{"formula": "As2SSe2", "sg": "C2/m", "case": "under an applied pressure of 2 GPa", "xc": "rMS-RPBEl", "spectral reflectance at 589 nm [%]": 51.55, "refractive index at a wavelength of 589 nm": 5.074, "refractive index at a wavelength of 193 nm": 1.126, "k at 193 nm": 2.073, "experimental value": "As2SSe2 (amorphous) at ambient pressure: refractive index = 2.7 (at 1550 nm)"}
{"formula": "Fe-Co-Ga compound FeCo5Ga2", "sg": "I4/mmm", "xc": "DFT-PBEsol", "spectral reflectance at 589 nm [%]": 53.79, "refractive index at a wavelength of 589 nm": 2.864, "k at 589 nm": 3.140, "refractive index at a wavelength of 193 nm": 1.858, "k at 193 nm": 2.176}
{"formula": "magnesium mercury selenide MgHg5Se6", "sg": "R32", "xc": "DFT-PBEsol", "spectral reflectance at 589 nm [%]": 33.96, "refractive index at a wavelength of 589 nm": 3.159, "k at 589 nm": 1.356, "refractive index at a wavelength of 193 nm": 1.682, "k at 193 nm": 1.761}
{"formula": "antiperovskite Yb3AlC", "sg": "Pm-3m", "xc": "DFT (r2SCAN)", "spectral reflectance at 589 nm [%]": 59.52, "refractive index at a wavelength of 589 nm": 1.045, "k at 589 nm": 2.478, "refractive index at a wavelength of 193 nm": 0.857, "k at 193 nm": 1.177}
{"formula": "Nb-Co-Pt-Al compound NbCoPtAl", "sg": "F-43m", "xc": "DFT (r2SCAN)", "spectral reflectance at 589 nm [%]": 52.00, "refractive index at a wavelength of 589 nm": 4.621, "k at 589 nm": 2.629, "refractive index at a wavelength of 193 nm": 2.065, "k at 193 nm": 2.392}
{"formula": "Mn-V compound Mn5V3", "sg": "Cmmm", "xc": "DFT-PBEsol", "remark": "doubtful", "spectral reflectance at 589 nm [%]": 59.41, "refractive index at a wavelength of 589 nm": 4.300, "k at 589 nm": 3.779, "refractive index at a wavelength of 193 nm": 0.843, "k at 193 nm": 2.195}
{"formula": "Rh-Cu-Ni compound Rh8CuNi", "sg": "P4/mmm", "case": "under an applied pressure of 4 GPa", "xc": "DFT (r2SCAN)", "spectral reflectance at 589 nm [%]": 80.94, "refractive index at a wavelength of 589 nm": 2.119, "k at 589 nm": 5.895, "refractive index at a wavelength of 193 nm": 0.743, "k at 193 nm": 2.092}
{"formula": "Al6N2P3As", "sg": "P3m1", "case": "at 2 GPa", "xc": "GAM", "spectral reflectance at 589 nm [%]": 24.48, "refractive index at a wavelength of 589 nm": 2.954, "k at 589 nm": 0.103, "refractive index at a wavelength of 193 nm": 1.885, "k at 193 nm": 2.532}
{"formula": "TiSe (titanium monoselenide)", "sg": "Pnma", "case": "(001) plane strained biaxially by -3.6%", "xc": "LAK", "spectral reflectance at 589 nm [%]": 47.46, "refractive index at a wavelength of 589 nm": 2.784, "k at 589 nm": 2.622, "refractive index at a wavelength of 193 nm": 2.380, "k at 193 nm": 2.026}
{"formula": "lanthanum magnesium silicide La2Mg5Si3", "sg": "P4mm", "xc": "DFT-PBEsol", "spectral reflectance at 589 nm [%]": 55.00, "refractive index at a wavelength of 589 nm": 3.357, "k at 589 nm": 3.295, "refractive index at a wavelength of 193 nm": 0.718, "k at 193 nm": 2.102}
{"formula": "WC (tungsten carbide)", "sg": "P213", "xc": "DFT-PBEsol", "spectral reflectance at 589 nm [%]": 54.17, "refractive index at a wavelength of 589 nm": 3.178, "k at 589 nm": 3.206, "refractive index at a wavelength of 193 nm": 2.625, "k at 193 nm": 3.212}
{"formula": "lanthanum palladium arsenide La2PdAs2", "sg": "P63/mmc", "case": "under an applied pressure of 1 GPa", "xc": "AM05", "spectral reflectance at 589 nm [%]": 40.09, "refractive index at a wavelength of 589 nm": 3.550, "k at 589 nm": 1.732, "refractive index at a wavelength of 193 nm": 1.606, "k at 193 nm": 2.241}
{"formula": "niobium cobalt nickel silicide Nb3Co2NiSi3", "sg": "P3m1", "case": "+1% [0001] uniaxial strain", "xc": "DFT (r2SCAN)", "spectral reflectance at 589 nm [%]": 49.62, "refractive index at a wavelength of 589 nm": 4.851, "k at 589 nm": 2.070, "refractive index at a wavelength of 193 nm": 1.526, "k at 193 nm": 2.588}
{"formula": "hafnium titanium carbide HfTi2C", "sg": "Cmmm", "xc": "DFT (r2SCAN)", "spectral reflectance at 589 nm [%]": 52.46, "refractive index at a wavelength of 589 nm": 2.607, "k at 589 nm": 2.987, "refractive index at a wavelength of 193 nm": 1.553, "k at 193 nm": 2.207}
{"formula": "Ta-Fe-Ga compound TaFeGa5", "sg": "P4/mmm", "case": "(001) plane strained biaxially by -2.25%", "xc": "AM05", "spectral reflectance at 589 nm [%]": 50.49, "refractive index at a wavelength of 589 nm": 3.165, "k at 589 nm": 2.867, "refractive index at a wavelength of 193 nm": 1.395, "k at 193 nm": 3.071}
{"formula": "Hf4CdC2As", "sg": "P-6m2", "xc": "SCAN", "spectral reflectance at 589 nm [%]": 45.27, "k at 589 nm": 2.444, "refractive index at a wavelength of 193 nm": 2.119, "k at 193 nm": 1.896}
{"formula": "BaZrO3", "sg": "I4/mcm", "case": "+2.25% shear strain between [100] and [001]", "xc": "G0W0+BSE", "spectral reflectance at 589 nm [%]": 14.41, "refractive index at a wavelength of 589 nm": 2.224}
{"formula": "CO (carbon monoxide)", "sg": "Pnma", "case": "under an applied pressure of 0.5 GPa", "xc": "SCAN0", "remark": "doubtful: the result may owe much to the strain of another method's geometry", "spectral reflectance at 589 nm [%]": 2.627, "refractive index at a wavelength of 589 nm": 1.387, "refractive index at a wavelength of 193 nm": 1.482, "k at 193 nm": 0.000, "experimental value": "CO (P213): refractive index = 1.3 (film, at 632.8 nm, 20 K, laser interferometry)"}
{"formula": "CeAu2Ga2", "sg": "I4/mmm", "case": "on the lattice of CeAu2Si2", "xc": "DFT-PBEsol", "spectral reflectance at 589 nm [%]": 62.20, "refractive index at a wavelength of 589 nm": 1.839, "k at 589 nm": 3.376, "refractive index at a wavelength of 193 nm": 1.273, "k at 193 nm": 2.294}
{"formula": "RePd6Au2", "sg": "C2/m", "xc": "DFT (r2SCAN)", "spectral reflectance at 589 nm [%]": 68.89, "refractive index at a wavelength of 589 nm": 2.883, "k at 589 nm": 4.689, "refractive index at a wavelength of 193 nm": 1.088, "k at 193 nm": 1.715}
{"formula": "Sr2GePtO6", "sg": "Fm-3m", "xc": "DFT (r2SCAN)", "spectral reflectance at 589 nm [%]": 18.48, "refractive index at a wavelength of 589 nm": 2.486, "k at 589 nm": 0.214, "refractive index at a wavelength of 193 nm": 1.609, "k at 193 nm": 0.775}
{"formula": "P", "sg": "Pm-3m", "xc": "rev-vdW-DF2", "remark": "doubtful: the k-mesh, or the interpolation on it, may be too coarse", "spectral reflectance at 589 nm [%]": 74.91, "refractive index at a wavelength of 589 nm": 1.857, "k at 589 nm": 4.631, "refractive index at a wavelength of 193 nm": 1.955, "k at 193 nm": 2.912, "experimental value": "P (yellow, I-43m): refractive index = 2.1442 (at 589 nm, 298 K)"}
{"formula": "FeAg3F7", "sg": "Cmmm", "case": "+1.8% shear strain between [100] and [001]", "xc": "DFT-PBEsol", "spectral reflectance at 589 nm [%]": 1.683, "refractive index at a wavelength of 589 nm": 1.197, "k at 589 nm": 0.208, "refractive index at a wavelength of 193 nm": 1.613, "k at 193 nm": 0.477}
{"formula": "Ta-Ag-In compound Ta5AgIn4", "sg": "P4/mmm", "case": "under an applied pressure of 16 GPa", "xc": "DFT-PBEsol", "remark": "doubtful", "spectral reflectance at 589 nm [%]": 54.16, "refractive index at a wavelength of 589 nm": 2.472, "k at 589 nm": 3.085, "k at 193 nm": 2.434}